Task: estimate the PBEsol result for Ba substituting for Sr (6-fold site) in H1 P1 Sr2 [P3m1] (1/18 substitution).
Answer: energy of substitution 0.0 eV

Q: What does revPBE give for a (11-20)-oriented Cr1 Mo2 N4 V1 surface [P-3m1] (4.2 Å slab) (remark: doubtful: it includes the strain energy of another functional's geometry)?
A: The surface energy σ is 2.3 J/m².

Q: What does PBEsol give for a neutral P monovacancy (site 6 of 6) in ordered Ga0.5Al0.5P [P3m1] (supercell size: 36 atoms)?
A: The average nearest-neighbor outward relaxation at the defect site is -0.224 Å and the max. displacement of host atoms is 0.306 Å.

Task: estimate the r2SCAN result for Fe substituting for Ti in Mo4 Ta1 Ti1 W2 [R-3m] (1/4 substitution) (remark: doubtful).
Answer: total magnetic moment per cell 1.861 μ_B

Q: What does r2SCAN give for LiIn [Pm-3m]?
A: The calculated E_g is 0.0 eV.

Task: estimate the PBEsol result for TaTi3Si4 [Pmmm].
Answer: ΔH_f -0.5 eV per atom

Q: What does MACE-MPA-0 (machine-learned potential) give for C substituting for N (site 1 of 2) in N1 Nb1 Ta1 [P31m] (1/9 substitution)?
A: The energy of substitution is 1.1 eV.

Q: What does PBEsol give for Au substituting for Ag in Ag1 As2 Pt1 Sr2 [P-6m2] (1/4 substitution) (remark: doubtful)?
A: The electronic density of states near the Fermi level (within about 0.4 eV) is 0.326 states/eV per atom.

Task: estimate the PBEsol result for a (11-20)-oriented ordered In0.75Ga0.25N surface [R3m] (6.9 Å slab).
Answer: avg. NN distance r_NN 2.020 Å, separation of the film's two opposite outermost atomic planes 5.473 Å and shortest interatomic contact 1.852 Å

Q: What does PBEsol give for a (001)-oriented tetragonal strontium tungstate surface (11.8 Å slab)?
A: The avg. NN distance r_NN is 1.909 Å, the separation of the film's two opposite outermost atomic planes is 10.69 Å and the shortest interatomic contact is 1.762 Å.

Q: What does PBE+D3 give for the (0001) surface of α-Ga2O3 [R-3c] (9.1 Å film) (remark: doubtful: it includes the strain energy of another functional's geometry)?
A: The surface energy σ is 1.2 J/m².

Q: What does HSE06+D3(BJ) give for a (111)-oriented Cs2 Ge1 I6 surface [Fm-3m] (19.6 Å slab)?
A: The E_vac − E_VBM is 6.1 eV.

Q: What does PBE0@PBE give for ordered W0.5Mo0.5Te2 [P-6m2]?
A: The calculated max. energy gap near E_F is 1.804 eV and the calculated HOMO-LUMO energy gap ΔE_HL is 1.804 eV.

Q: What does PBEsol give for BaSrHf2O6 [Amm2]?
A: The mass density is 8.028 g/cc, the avg. NN distance r_NN is 2.198 Å, the unit-cell edge length a is 4.148 Å, the b is 8.197 Å, the c-axis lattice parameter is 8.247 Å and the average distance between Hf and its 6 nearest neighbours is 2.075 Å.

Task: estimate the PBE result for C2 Ge1 Si2 Sn1 [Cm].
Answer: ΔH_f 0.3 eV per atom

Task: estimate the r2SCAN result for the (100) surface of GaAl2Sb2As [Imm2] (6.4 Å film).
Answer: avg. NN distance r_NN 2.521 Å, separation of the film's two opposite outermost atomic planes 4.830 Å and shortest interatomic contact 2.421 Å

Task: estimate the r2SCAN result for Ir1 Se1 Te1 [Cm].
Answer: electronic density of states near the Fermi level (within about 0.4 eV) 0.235 states/eV per atom and mixing enthalpy with respect to C2/m IrTe2 and C2/m IrSe2 20.10 meV/atom

Q: What does PBEsol give for a (001)-oriented Ge1 Ni1 Ru1 Si1 surface [P21] (13.9 Å slab)?
A: The calculated E_g is 0.0 eV.

Task: estimate the PBEsol+D3(BJ) result for Bi1 Sb1 Se1 Te2 [P21/m] (remark: doubtful: it includes the strain energy of another functional's geometry).
Answer: ΔH_f -0.2 eV per atom

Task: estimate the PBE+D3(BJ) result for ordered PtSe1.5Te0.5 [P3m1].
Answer: electronic density of states near the Fermi level (within about 0.2 eV) 0.305 states/eV per atom

In the lab, GaP (F-43m) shows an ionisation energy of 5.83 eV (photothreshold).
Q: What does PBEsol+D3(BJ) give for a (11-20)-oriented wurtzite gallium(III) phosphide surface (5.8 Å slab)?
A: The E_vac − E_VBM is 5.7 eV.

Q: What does SevenNet-l3i5 (machine-learned potential) give for L12 PtAu3?
A: The Θ_D (elastic) is 161.7 K.

Q: What does LDA give for Mo1 W2 [P-3m1]?
A: The unit-cell edge length a is 4.434 Å, the c-axis lattice parameter is 2.713 Å, the mass density is 16.67 g/cc, the avg. NN distance r_NN is 2.713 Å and the shortest interatomic contact is 2.713 Å.

Task: estimate the PBE result for NaNO3 (sodium nitrate) [C2/c].
Answer: calculated max. energy gap near E_F 2.995 eV and calculated HOMO-LUMO energy gap ΔE_HL 2.995 eV

Q: What does PBEsol give for a neutral Si monovacancy in Ni3 Ru1 Si8 [Pm-3m] (supercell size: 24 atoms)?
A: The average nearest-neighbor outward relaxation at the defect site is -0.006 Å and the max. displacement of host atoms is 0.046 Å.

Q: What does PBEsol give for P substituting for Se (site 1 of 3) in La3CuGeSe7 [P63] (1 in 14)?
A: The unit-cell edge length a is 10.56 Å, the c-axis lattice parameter is 6.085 Å, the average distance from the dopant site to its nearest neighbor is 2.226 Å and the per-atom volume change ΔV/V_0 is -1.281 %.

Task: estimate the RPBE result for a freestanding sheet of Al2 Ga4 S3 Se3 (remark: doubtful).
Answer: E_vac − E_VBM 5.9 eV

Q: What does rev-vdW-DF2 give for a (10-10)-oriented C3 Nb1 Ta2 surface [P-3m1] (5.4 Å slab)?
A: The workfunction is 4.6 eV.

Q: What does PBE give for Co1 Si1 V1 [F-43m]?
A: The unit-cell edge length a is 5.419 Å.

Task: estimate the SCAN result for neutral antisite Co on the Ru sublattice in Al4 Co1 Ni1 Ru2 [R-3m] (32-atom supercell, referenced to the pure elements) (remark: doubtful: it includes the strain energy of another functional's geometry).
Answer: formation enthalpy 0.9 eV

Task: estimate the LAK result for a (11-20)-oriented ordered HgS0.5Se0.5 surface [P3m1] (8.5 Å slab).
Answer: E_vac − E_CBM 4.6 eV

In experiments on bulk Ta2O5 (Amm2), the band gap is 4.0 eV (powder, diffuse reflectance).
Task: estimate the PBE result for the (010) surface plane of Ta2O5 (tantala) [Cmmm] (12.9 Å slab).
Answer: calculated E_g 1.0 eV